Computed values

compound & space group & case & theory & remark & result & expt. \\
\hline
Co3Cu3Cd2N2 & P-4m2 & - & GGA-PBEsol & - & average volume per atom 11.3 Å^3/atom & - \\
PtFe & Pm-3m & - & GGA-PBE & not the ground state & density of electronic states g(E) within roughly 0.2 eV on either side of the Fermi level 1.284 states/eV per atom; mean carrier speed at the Fermi energy 3.355 10⁵ m/s; spin polarization near the Fermi level -76.42 %; largest atomic spin magnetic moment 3.261 μ_B & PtFe (CuAuI type, P4/mmm): ordered moment = 2.8 μB (for Fe, 300 K, ordered, moment parallel to c, neutron diffraction) \\
L12 Pt3Zn & - & - & SCAN & - & density of electronic states g(E) within roughly 0.2 eV on either side of the Fermi level 0.694 states/eV per atom & - \\
P2Se3 & - & isolated sheet, -1% uniaxial strain in its plane, at right angles to a shortest lattice vector & PET-OMAD-S (machine-learned potential) & - & elastic strain energy 0.485 meV/atom; 2D uniaxial stress σ (positive in tension) -0.299 N/m & - \\
CoAg & P-6m2 & - & GGA-PBE & - & density of electronic states g(E) within roughly 0.2 eV on either side of the Fermi level 1.008 states/eV per atom; mean carrier speed at the Fermi energy 3.308 10⁵ m/s; spin polarization near the Fermi level -70.30 %; largest atomic spin magnetic moment 1.803 μ_B & - \\
NaBiS2 & I41/amd & +2% biaxial strain in the (001) plane & PET-MAD-S 1.6 (machine-learned potential) & - & elastic strain energy 8.415 meV/atom; direction-averaged in-plane stress σ_ip (positive for tension) 2.739 GPa & - \\
SnO & Cmce & - & HSE06@PBE & - & computed band gap E_g 2.09 eV & SnO (P4/nmm): band gap = 0.7 eV (indirect, optical absorption) \\
orthorhombic LaLuO3 & - & - & HSE06@PBE & - & computed band gap E_g 7.27 eV & optical gap = 5.6 eV (at an unstated temperature, on a single crystal) \\